Simulation summary

According to HSE06 hybrid DFT, the (1 1 0) surface plane of Ba2Zn (I4/mmm) (8.6 Å film) has a mean density of states in a window of roughly ±0.2 eV centred on EF of 0.889 states/eV per atom. According to PET-OMat-S (machine-learned potential), a neutral missing hafnium atom in ordered Hf0.5Zr0.5Cr2 (F-43m) (24-atom cell, from the pure elements) has an energy of formation of 4.39 eV. According to r2SCAN meta-GGA, Rh2Co (P-3m1) has a theoretical VBM–CBM gap of 0.00 eV. According to r2SCAN meta-GGA, ordered Ir3Te1.5S0.5 (R3) (remark: doubtful: the cell and its end members may not have kept one structure) has a formation energy referenced to the R32 phases of Ir3Te2 and Ir3S2 of 27.71 meV atom⁻¹. According to DFT (PBEsol), Na3Cu3P2Se7S (P1) has an electron effective mass m* of 0.21 m0. At the SevenNet-l3i5 (machine-learned potential) level, CaZn2Bi2 (P-3m1) shows a mean atomic volume of 28.4 Å3/atom. At the r2SCAN meta-GGA level, neutral aluminum on the silver site (next to 8 Ag and 4 Al) in AgAl (C2/m) (24-atom cell, Ag-rich) shows an energy of formation of 0.41 eV. At the HISS level, the (0001) surface plane of Cs2ThI6 (P-3m1) (20.5 Å film) shows a theoretical VBM–CBM gap of 4.41 eV. According to HSE06 hybrid DFT, indium replacing gallium (site 1 of 2) in Ga2AlAs3 (C222_1) (1 in 8) has a theoretical maximum bandgap in the neighbourhood of the Fermi energy of 1.699 eV and a theoretical E_LUMO − E_HOMO of 1.699 eV. According to HSE06 hybrid DFT, N substituting for O in ZrTi2PdO (I4/mcm) (1 in 6) has a mean density of states in a window of roughly ±0.4 eV centred on EF of 0.554 states/eV per atom. At the HSE06 hybrid DFT level, the (11-20) surface plane of SrMgPd2 (R-3m) (9.0 Å film) (remark: doubtful: it includes the strain energy of another functional's geometry) shows a surface energy per unit area of 0.84 J/m². At the SevenNet-l3i5 (machine-learned potential) level, a neutral missing barium atom in Ba2LaRuO6 (R-3) (30-atom cell, from the pure elements) (remark: not the ground state) shows an energy of formation of 6.23 eV. According to HSE06 hybrid DFT, the (1 0 1) surface plane of rutile SnO2 (5.3 Å film) has a theoretical minimum vertical band gap of 2.443 eV. In experiments on bulk SnO2 (P42/mnm), the band gap is 3.6 eV (300 K, optical). According to r2SCAN meta-GGA, a neutral Bi-on-Ag antisite in AgZnBi (C2/m) (24-atom cell) has a mean density of states in a window of roughly ±0.4 eV centred on EF of 0.300 states/eV per atom. According to HSE06 hybrid DFT, the (110) surface of ZrO2 (Pca21) (7.3 Å film) has a theoretical VBM–CBM gap of 5.22 eV. When bulk ZrO2 (phase not stated) is measured, the band gap is 5.8 eV. According to r²SCAN+D4, the (11-20) surface plane of Rb2NaAs (P6_3/mmc) (10.8 Å film) has an electron affinity χ of 2.24 eV. At the r2SCAN meta-GGA level, vanadium replacing nickel in FePt2Ni (P4/mmm) (1 in 8) (remark: doubtful) shows a mean density of states in a window of roughly ±0.4 eV centred on EF of 0.630 states/eV per atom, an electron spin polarization in an energy window around EF of -55.07 %, a total spin magnetic moment of the cell of 37.53 μ_B and a largest single-site spin moment (m_max) of 3.491 μ_B. At the MACE-MPA-0 (machine-learned potential) level, PbAl2TiO6 (C2/c) (remark: without LO-TO splitting) shows a top zone-centre optical mode of 790 cm^-1. According to LAK, a neutral missing strontium atom (10-fold site) in Sr2OPo (P4/nmm) (32-atom cell, from the pure elements) (remark: doubtful: it includes the strain energy of another functional's geometry) has an energy of formation of 5.47 eV. According to MACE-MPA-0 (machine-learned potential), the (10-10) surface plane of AuSn2Sb (R-3m) (6.1 Å film) has a surface energy per unit area of 0.39 J/m². At the PBEsol+DMFT level, Hf6FeSe2 (P31m) shows a maximum long-time d-shell magnetic moment in the paramagnetic phase of 0.238 μ_B and a maximum instantaneous local moment of a d shell of 1.741 μ_B. At the PET-OMAD-S (machine-learned potential) level, Be substituting for Ga (next to 3 As and 1 P) in Ga8PAs7 (I-42m) (1 in 16) shows a substitution energy of 0.44 eV. At the SCAN level, a neutral missing sodium atom in Na2PdH4 (I4/mmm) (28-atom cell, from the pure elements) (remark: doubtful: it includes the strain energy of another functional's geometry) shows an energy of formation of 4.00 eV. At the PET-OMat-S (machine-learned potential) level, a neutral missing lanthanum atom in La6YSe8 (I4/mmm) (30-atom cell, from the pure elements) shows an energy of formation of 2.19 eV.